Computed values

When C5H5NO (space group #92) (under 4 GPa) is calculated with HSE06+D3, the volume is 7.7 A^3/atom. Measurements on C5H5NO (P41212) at ambient pressure find a volume of 8.40 Å³/atom (295 K, diffraction). We ran MACE-MPA-0 (machine-learned potential) on IrMn (space group #123) and found that its volume is 13.7 A^3/atom. In experiments on it, the volume is 13.53 Å³/atom (diffraction). We ran DFT-r2SCAN on TiVO4 (space group #31) (using the VWO4 cell parameters) and found that its compression modulus is 90 GPa. We ran PBEsol+U on PrCoSi (space group #129) and found that its DOS near EF (about ±0.2 eV) is 0.665 states/eV per atom, its degree of spin polarisation around EF is 54.73 % and its maximum local spin moment is 1.988 Bohr magnetons. When Y2Co5As2 (space group #123) is calculated with DFT-PBEsol, the magnetization M is 0.09 μB/atom. When LaIrPd (space group #74) is calculated with DFT-HSE06 (remark: without LO-TO splitting), the highest optical phonon frequency at Γ is 232 cm⁻¹. When RbTlSc2Te4 (space group #187) is calculated with DFT-PBEsol, the directionally averaged hole effective mass (harmonic mean) is 0.338 m₀, the isotropic shear modulus μ (Hill approximation) is 20.40 GPa, the Young's modulus (Voigt–Reuss–Hill average) is 51.37 GPa, the second-order elastic constant C11 is 58.02 GPa and the second-order elastic constant C12 is 21.97 GPa. When Ti2Ir2Zn (space group P4/mbm) is calculated with MACE-MPA-0 (machine-learned potential), the compression modulus is 135 GPa. We ran rev-vdW-DF2 on β-TeO2 (space group #61) (under 4 GPa) and found that its volume is 14.1 A^3/atom. In the lab, TeO2 (Pbca) at ambient pressure shows a volume of 15.36 Å³/atom (diffraction). When HfNbCoSi2 (space group #119) is calculated with DFT-PBEsol, the DOS near EF (about ±0.2 eV) is 1.074 states/eV per atom. We ran HISS on ZrVNbSb (space group I4/mmm) and found that its DOS near EF (about ±0.2 eV) is 0.388 states/eV per atom. We ran vdW-DF-cx on TiVPtSe6 (space group Cm) (remark: doubtful: it includes the strain energy of another functional's geometry) and found that its formation energy per atom is -0.70 eV atom⁻¹. We ran optB88-vdW on Zr2Ti2Au (space group #65) (remark: doubtful: it includes the strain energy of another functional's geometry) and found that its formation energy per atom is -0.18 eV atom⁻¹. When RuIr (space group #164) (-1% equibiaxial strain in (0001)) is calculated with DFT-r2SCAN, the volume is 13.8 A^3/atom. We ran DFT-PBEsol on Sn4S3Te (space group #12) and found that its volume is 25.3 A^3/atom. We ran optB88-vdW on Ba2NiP2 (space group #139) and found that its DOS near EF (about ±0.2 eV) is 0.772 states/eV per atom, its degree of spin polarisation around EF is -18.97 % and its maximum local spin moment is 0.610 Bohr magnetons.